At the DFT-PBEsol level, tetragonal Fe$_4$CoPt$_5$ [P4/mmm, tetragonal] (uniaxial strain ε = -1.5% along [100]) shows an atomic volume of 13.2 Å³/atom. At the GFN1-xTB (tight binding) level, tetragonal Ga$_2$Al$_3$NAs$_4$ [I$\bar{4}$m2, tetragonal] shows an atomic volume of 19.9 Å³/atom. At the DFT-PBEsol level, tetragonal CsO2 [I4/mmm] (-1% biaxial strain in the (001) plane) shows an atomic volume of 21.8 Å³/atom. Experiment gives unstrained CsO2 (I4/mmm) a volume of 24.55 Å³/atom (diffraction). According to DFT-PBEsol, cubic NiHg [Pm$\bar{3}$m, cubic] has an atomic volume of 14.9 Å³/atom. As measured, NiHg (P4/mmm) has a volume of 13.99 Å³/atom (diffraction). At the rev-vdW-DF2 level, monoclinic CoPt$_2$NiSi$_4$ [Pm, monoclinic] shows an atomic volume of 13.6 Å³/atom. According to DFT (LDA), galena (PbS) ((001) plane strained biaxially by +1%) has an atomic volume of 24.9 Å³/atom. As measured, unstrained PbS (Fm-3m) has a volume of 25.91 Å³/atom (150 K, diffraction). According to DFT-PBE, tetragonal Pb$_2$CuCdO$_4$ [P4/mmm, tetragonal] has an atomic volume of 17.2 Å³/atom. At the DFT-PBEsol level, rhombohedral RuCo$_3$Si$_8$ [R$\bar{3}$m, rhombohedral] ((0001) plane strained biaxially by -1.2%) shows an atomic volume of 12.9 Å³/atom. At the PBE+D3(BJ) level, trigonal AuInO$_2$ [P3m1, trigonal] shows an atomic volume of 16.5 Å³/atom. At the PBE+D4 level, monoclinic AlAg [C2/m, monoclinic] ((100) plane strained biaxially by -1%) shows an atomic volume of 16.3 Å³/atom. In the lab, unstrained AlAg (R-3m) shows a volume of 17.18 Å³/atom (diffraction). According to DFT-PBEsol, tetragonal HfO$_2$ [P4$_2$/nmc, tetragonal] has an atomic volume of 10.9 Å³/atom. Measurements on HfO2 (P21/c) find a volume of 11.53 Å³/atom (diffraction). According to SevenNet-l3i5 (machine-learned potential), rhombohedral RbSbF$_6$ [R$\bar{3}$, rhombohedral] has an atomic volume of 17.8 Å³/atom. At the DFT (LDA) level, tetragonal WO$_3$ [P4/nmm, tetragonal] ((001) plane strained biaxially by -3%) shows an atomic volume of 13.2 Å³/atom. When unstrained WO3 (P4/nmm) is measured, the volume is 13.83 Å³/atom (diffraction). At the DFT-PBEsol level, orthorhombic TaTi$_2$NbSi$_8$ [Amm2, orthorhombic] shows an atomic volume of 14.2 Å³/atom. At the PET-OMAD-S (machine-learned potential) level, cubic Cu$_3$GaN [Pm$\bar{3}$m, cubic] (at p = 7.5 GPa) shows an atomic volume of 11.4 Å³/atom. At the MACE-MPA-0 (machine-learned potential) level, cubic Cd$_4$Se$_3$S [Pm$\bar{3}$m, cubic] shows an atomic volume of 23.0 Å³/atom. According to MACE-MPA-0 (machine-learned potential), trigonal Cd$_4$SeTe$_3$ [P3m1, trigonal] ((0001) plane strained biaxially by -1%) has an atomic volume of 34.7 Å³/atom. At the DFT (LDA) level, trigonal ZrTiSe$_4$ [P$\bar{3}$m1, trigonal] shows an atomic volume of 22.0 Å³/atom. In the lab, ZrTiSe4 (P2/m) shows a volume of 23.13 Å³/atom (diffraction). According to PET-OMat-S (machine-learned potential), monoclinic MnPt$_2$CoB$_2$ [Cm, monoclinic] has an atomic volume of 11.0 Å³/atom. At the MACE-MPA-0 (machine-learned potential) level, orthorhombic Ga$_3$PSb$_2$ [Imm2, orthorhombic] shows an atomic volume of 26.3 Å³/atom. According to DFT (LDA), BaCaTi2O6 [P4/mmm] has an atomic volume of 11.7 Å³/atom. At the DFT-PBE level, LiSr2CoN2 [P42/mnm] (spins ferromagnetic) shows an atomic volume of 17.9 Å³/atom. At the GFN1-xTB (tight binding) level, 2H-WSe$_2$ ((0001) plane strained biaxially by +2.4%) shows an atomic volume of 19.6 Å³/atom. As measured, unstrained WSe2 (P63/mmc) has a volume of 20.15 Å³/atom (diffraction). At the DFT-PBEsol level, orthorhombic Pb$_2$HfSnO$_6$ [Pmm2, orthorhombic] shows an atomic volume of 13.9 Å³/atom.